When Li₂BeH₄ [Pna2₁] is calculated with PBEsol, the formation energy per atom is -0.3 eV atom⁻¹.
When SrRh₂BP [I4mm] is calculated with a learned potential, which relaxed it where DFT didn't, the volume of the structure optimised with an ML potential alone is 16.61 Å3/atom, the ML-potential formation energy at its own relaxed geometry is -0.760 eV atom⁻¹ and the E_hull (ML potential only, no DFT relaxation) is 40 meV per atom.
When Mg₂Al₂PbC₂ [P3̄m1] is calculated with r2SCAN+rVV10, from the Fermi surface, the mean plasma energy ħω_p is 5.14 eV.
We ran r²SCAN on CaPdP [P6₃/mmc] and found that its transparency bandwidth above the lowest plasmon energy is 0.00 eV, its hyperbolic bandwidth is 0.66 eV, its metric chroma (C*) is 10, its CIELAB L* is 75, its a* value is -6 and its colour coordinate b* is 9.
When NaHS [P2₁/m] is calculated with r²SCAN, the orientation-averaged dn/dp is 18.67 10⁻³ per GPa, the maximum stress-optic coefficient is 46.38 per TPa and the largest longitudinal-mode acousto-optic figure of merit is 11.2 10⁻¹⁵ s³/kg.
When C₃N₄ [P6̄m2] is calculated with r2SCAN+rVV10, the volume per atom is 10 Å3/atom.
We ran r2SCAN+rVV10, for the best-conducting or the mean polarisation on LiMg2O2 [R-3m] and found that its ħω at interband Im ε = 1 (best-conducting or mean polarization) is 1.03 eV and its lowest plasmon energy (best-conducting or mean polarization) is 0.82 eV.
When As₂TeS₂ [P2₁/c] is calculated with r2SCAN+rVV10, the wavenumber of the lowest optical phonon at the Γ point is 21 cm-1 and the highest phonon frequency at Γ with the non-analytical term correction is 374 cm-1.
We ran HSE06 on BePd₂S₃ [I4̄m2] and found that its calculated minimum direct band gap is 1.98 eV.
We ran r²SCAN on Cs3Pb2F7 [Cmc21] and found that its total magnetic moment per atom is 0.0 Bohr magnetons per atom.
We ran r²SCAN on SiCH₂Br₂ [Ama2] and found that its r2SCAN electronic dielectric constant is 3.02.
We ran r²SCAN on ZnAsP [Pna21] and found that its ρ_calc is 4.44 g/cm3, its decomposition energy ΔEd (compound minus competing phases) is 31 meV per atom and its cohesive energy is 2.82 eV atom⁻¹.
When LiYP2S6 [P-31c] is calculated with r2SCAN, of the electrons alone, at long wavelengths, the birefringence is 0.336 and the optical refractive index is 2.207.
We ran r2SCAN+rVV10 on CaHgBr₄ [C2/m] and found that its largest principal effective mass of holes is 5.88 mₑ, its energy separation between the highest and second-highest valence bands at the VBM k-point is 0.08 eV, its minimum CB to CB+1 separation ΔE_min around the CBM is 3.01 eV, its smallest energy separation to the next band among states near the valence band maximum is 0.01 eV and its mean conduction-band effective mass parallel to the layers is 0.34 mₑ.
We ran r2SCAN+D4 on PtHfSe₂S₂ [R3̄m] and found that its B0 is 36 GPa.
We ran r²SCAN on tellurite (TeO₂) and found that its calculated minimum direct band gap is 2.70 eV. In the lab, it shows an optical gap of 3.7 eV (optical absorption).
We ran r²SCAN on Ca3N [P-3m1] and found that its total magnetic moment per atom is 0.0 Bohr magnetons per atom.
We ran r²SCAN on orthorhombic CdP₂ and found that its total magnetic moment per atom is 0.0 Bohr magnetons per atom.
We ran optB86b-vdW on double perovskite Cs₂TlAgBr₆ and found that its total magnetic moment per atom is 0.0 Bohr magnetons per atom.
We ran r²SCAN on ScZrAl [P63/mmc] and found that its total magnetic moment per atom is 0.5 Bohr magnetons per atom.
We ran rev-vdW-DF2 on lanarkite-type Pb₂MoO₅ and found that its volume per atom is 18 Å3/atom. As measured, it has a volume of 17.19 Å³/atom (293 K, diffraction).
When KGa₃ [I4̄m2] is calculated with r2SCAN with spin-orbit coupling, the VBM spin splitting (r2SCAN) is 1 meV, the CB-edge spin splitting Δc from r2SCAN is 28 meV and the valley splitting energy at the top of the valence band with the r2SCAN meta-GGA is 0.000 meV.
When NaSr₂Cu₂I₂ [P6̄m2] is calculated with phonons alone in PBEsol, at 300 K, the electron MFP at 300 K is 10.2 nm.
We ran PBEsol on a (312) slab of Nb₁₂AlSiSb₂ [Fm3̄] and found that its work function is 3.9 eV.
We ran r2SCAN+rVV10 on Zr₇P₆Te₂ [P3̄m1] and found that its ρ_calc is 5.81 g/cm3, its decomposition energy ΔEd (compound minus competing phases) is 31 meV per atom, its cohesive energy is 5.99 eV atom⁻¹ and its total DOS at the Fermi energy is 0.42 per eV per atom.
When LaYO₂Te [Cmcm] is calculated with r²SCAN, the formation energy per atom is -3.3 eV atom⁻¹.
We ran an independent-particle absorption spectrum (r2SCAN+rVV10, shifted to HSE06's gap) on SiC [P6₃/mmc] and found that its birefringence at a wavelength of 589 nm is 1.111, its optical constant n at 589 nm is 3.15 and its calculated blueshift of the optical absorption onset from the electronic band gap is 0.13 eV. Experiment gives SiC (6-layer polytype, P63mc) a size of the birefringence of 0.043 (at 589 nm, Thibault's sodium-light value). Experiment gives SiC (phase not stated) a refractive index of 2.68 (average).
When ordered In₀.₅Ga₁.₅Se₃ [P1] is calculated with GW (G₀W₀@r2SCAN), the calculated energy gap is 2.2 eV.
We ran r²SCAN on ThPt₃ [I4/mmm] and found that its volume per atom is 19 Å3/atom.
We ran HSE06 on BaSb2O6 [P-31m] and found that its calculated minimum direct band gap is 5.01 eV, its calculated energy gap including spin-orbit interaction is 4.93 eV, its ρ_calc is 5.58 g/cm3 and its decomposition energy ΔEd (compound minus competing phases) is -181 meV per atom.
We ran r²SCAN on A15 Nb₃Al and found that its B0 is 168 GPa. Measurements on it find a bulk modulus of 177 GPa (powder).
We ran PBEsol on HfTc₂Al [Fm3̄m] and found that its ρ_calc is 10.88 g/cm3 and its total DOS at the Fermi energy is 1.07 per eV per atom.